Formula, Symmetry, Case, Method, Remark, Result, measured
Au3In, "Pmmn, orthorhombic", at 9 GPa, r2SCAN, -, mean density of states in a window of roughly ±0.2 eV centred on E_F 0.279 states/eV per atom, -
O8Ru3Ti, "Immm, orthorhombic", -, PBEsol, -, volume per atom 10.4 Å³ per atom, -
Cd2OTe, "P-4m2, tetragonal", -, PBEsol, -, volume per atom 23.4 Å³ per atom, -
BaBi2O4, C2/m, +2.4% biaxial strain in the (100) plane, HSE06+D3(BJ), without LO-TO splitting, highest optical phonon frequency at Γ 692 cm⁻¹, -
Ga4Al2PSb5, P3m1, -, SevenNet-0 (machine-learned potential), -, volume per atom 28.6 Å³ per atom, -
CoRe2Sn3, "Cmmm, orthorhombic", -, HSE03, -, mean density of states in a window of roughly ±0.4 eV centred on E_F 0.464 states/eV per atom, -
Au2Sb, "Fm-3m, cubic", -, r2SCAN, -, volume per atom 23.0 Å³ per atom, -
RbCu3OSe, P3m1, -, r2SCAN, without LO-TO splitting, highest optical phonon frequency at Γ 558 cm⁻¹, -
zinc-blende ZnS, "F-43m, cubic", -, AFQMC, -, cohesive energy E_c 3.209 eV/atom, "cohesive energy 609 kJ/mol, or 3.16 eV per atom (zinc blende)"
AgCoInPd, "Pmmm, orthorhombic", -, WC, -, net spin moment 0.32 Bohr magnetons per atom, -
Ca2HfP4Zr, "P2/m, monoclinic", same cell size and shape as Sr2HfZrP4, r2SCAN, without LO-TO splitting, highest optical phonon frequency at Γ 310 cm⁻¹, -
HfPtO4, I41md, -, SevenNet-l3i5 (machine-learned potential), -, lowest zone-center optical phonon frequency (negative if imaginary) 78.68 cm⁻¹, -
Br2O2Pb2Zn, "C2/m, monoclinic", -, r2SCAN, -, calculated bandgap energy 2.70 eV, -
BeZnSi2Bi4, I-4, -, optB88-vdW, -, formation energy 0.27 eV/atom, -
Cd3Sn2Te5, "C2/m, monoclinic", -, r²SCAN+SOC, -, calculated bandgap energy 0.00 eV, -
Hf2VNbN4, P3m1, -, PBEsol, -, "stiffness matrix element C33 587.7 GPa; stiffness matrix element C44 116.0 GPa; Poisson's ratio from the Hill-averaged bulk and shear moduli 0.276; v_L (polycrystal) 6.779 km s⁻¹; speed of sound (shear waves, polycrystal) 3.772 km s⁻¹; Debye temperature Θ_D from the average sound velocity 572.3 K", -
HfP2V3, "I4mm, tetragonal", -, LDA, -, volume per atom 13.4 Å³ per atom, -
CoZr2, "I4/mcm, tetragonal", -, HISS, -, calculated bandgap energy 0.00 eV, "band gap 0 eV (a metal, no gap)"
Be4SeTe3, "P-4m2, tetragonal", at 4 GPa, HSE06, -, calculated min. direct gap 2.453 eV, -
BeHg4STe4, "Imm2, orthorhombic", -, optB86b-vdW, doubtful: it includes the strain energy of another functional's geometry, formation energy -0.12 eV/atom, -
CsKTe, F-43m, -, r2SCAN, -, lattice parameter a 8.636 Å; volumetric mass density 3.090 g/cm3; average nearest-neighbour interatomic distance 3.739 Å; mean K–neighbor distance (4 nearest neighbors) 3.739 Å, -
BaRbSb, "P4/nmm, tetragonal", -, PBEsol, -, K_0 16 GPa, -
Ga2MgSb4Si, "I-42m, tetragonal", -, r²SCAN+D3(BJ)-ATM, doubtful, electron effective mass m* 0.06 m_0, -
wurtzite indium nitride, "P63mc, hexagonal", applied [1-100]–[0001] shear of +3%, PBEsol on HSE06 bands + spin-orbit coupling, -, one-third of the trace of the hole mobility tensor at 300 K 86.31 cm² V⁻¹ s⁻¹, "unstrained InN (wurtzite, P63mc): hole mobility 30 cm²/(V s) (300 K)"